Simulation summary

At the SevenNet-l3i5 (machine-learned potential) level, TaCs2OI4Br (I4mm, #107) (remark: without LO-TO splitting) shows a highest zone-center phonon of 965 cm⁻¹.

At the LAK level, TaGeSi (P4/mmm, #123) shows a density of states within about 0.2 eV of the Fermi level of 0.248 states/eV per atom.

According to DFT-PBEsol, SnSrF6 (Fm-3m, #225) has a shear modulus (Hill average) of 19.08 GPa, a Young's modulus (Hill average) of 50.87 GPa, an elastic constant C11 of 133.7 GPa, an elastic constant C12 of 9.32 GPa and an elastic constant C44 of 6.14 GPa.

According to DFT-PBEsol, TaIr4Al5 (P4/mmm) has an elastic constant C33 of 308.3 GPa, an elastic constant C44 of 141.2 GPa, a Poisson's ratio (Hill average) of 0.271, a longitudinal speed of sound in a polycrystal of 5.440 km/s, a transverse speed of sound in a polycrystal of 3.048 km/s and an elastic Debye temperature of 419.5 K.

At the DFT-PBEsol level, InCu2BaS4 (I222, #23) (remark: doubtful) shows a resistivity from phonons at 300 K (in the basal plane) of 116.6 μΩ cm, a resistivity from phonons at 300 K (along c) of 647.7 μΩ cm, an electron-phonon coupling constant λ of 0.726 and an electrons' mean free path at 300 K of 2.415 nm.

At the PET-OMat-S (machine-learned potential) level, ZnMg2Si (Amm2, #38) shows a lowest optical phonon at the zone centre (negative if imaginary) of 146.4 cm⁻¹.

At the DFT-r2SCAN level, TaInO4 (Cmmm, #65) (+4.5% shear deformation between [010] and [100]) shows a mean distance to the nearest neighbour of 2.005 Å, a shortest distance from In to its first shell of neighbours of 2.120 Å and a longest distance from In to its first shell of neighbours of 2.227 Å.

According to DFT-HSE06, AgYSeS (P3m1, #156) (+0.5% equibiaxial strain in (0001)) has a calculated band gap of 2.7 eV.

According to DFT-HSE06, Zn3HgTe4 (Pmm2, #25) has a lattice constant a of 4.412 Å, a lattice constant b of 8.832 Å, a lattice constant c of 6.256 Å, a density of 6.179 g/cm³, a mean distance to the nearest neighbour of 2.683 Å and a mean distance from Zn to its 4 nearest neighbours of 2.670 Å.

According to r²SCAN+D3(BJ)-ATM, CsVOBr2Cl2 (C2) (remark: doubtful) has a mean electronic relative permittivity of 3.313 and a long-wavelength refractive index (mean over directions) of 1.820.

According to rSCAN, CdO (R3m) (+2% uniaxial strain along [0001]) (remark: doubtful: the gap is so narrow that the bands may be crossed or inverted) has a calculated band gap of 0.1 eV. In experiments on unstrained CdO (Fm-3m), the band gap is 0.8 eV.

At the MACE-MPA-0 (machine-learned potential) level, Al3CoNb3Ge2 (P-62m, #189) shows a shear modulus (Hill average) of 64.86 GPa, a Young's modulus (Hill average) of 175.3 GPa, an elastic constant C11 of 256.6 GPa, an elastic constant C12 of 179.6 GPa, an elastic constant C13 of 150.1 GPa and an elastic constant C33 of 299.6 GPa.

At the MACE-MPA-0+D3(BJ) (machine-learned potential) level, ZnMg3Hg2S4Se2 (Pm, #6) shows a volume of 24 Å³ per atom.

According to DFT-PBEsol, 27R-SiC (R3m) (-0.8% biaxial strain in the (0001) plane) has an energy relative to the unstrained cell of 2.512 meV/atom and a mean in-plane stress, positive in tension of -4.942 GPa.

According to RPA@r²SCAN, V2ZnO6 (C2, #5) (remark: doubtful: it includes the strain energy of another functional's geometry) has a formation energy of -2.2 eV per atom.

At the DFT-HSE06 level, V2AlC MAX phase (P63/mmc) shows a density of states within about 0.2 eV of the Fermi level of 0.417 states/eV per atom.

At the PET-MAD-S 1.6 (machine-learned potential) level, Rb3BAs2 (C2/c) shows a volume of 35 Å³ per atom. In the lab, it shows a volume of 34.62 Å³/atom (diffraction).

According to SG4, Cu3InSnSe2 (R-3m) has a volume of 18 Å³ per atom.

At the MS2 level, CdMg3TeS3 (R3m, #160) shows a calculated smallest direct gap of 2.021 eV.

According to DFT-PBEsol, HgGeS (P3m1, #156) has an elastic Debye temperature of 109.5 K.

According to DFT-r2SCAN, InCoSc2 (P4/mmm, #123) (remark: without LO-TO splitting) has a highest zone-center phonon of 264 cm⁻¹.

According to CAM-B3LYP, ZnS (P6_3mc, #186) (+1% strain along [1-100], no Poisson relaxation) has a calculated band gap of 5.9 eV. Experimentally, unstrained ZnS (β, F-43m) has a band gap of 3.54 eV (300 K).

At the DD-r²SCANH+SOC level, MgS2O6 (R3, #146) shows a calculated band gap of 9.5 eV.

At the RPA@r²SCAN level, AlRh2Mo (P4/mmm, #123) shows a formation energy of -0.6 eV per atom.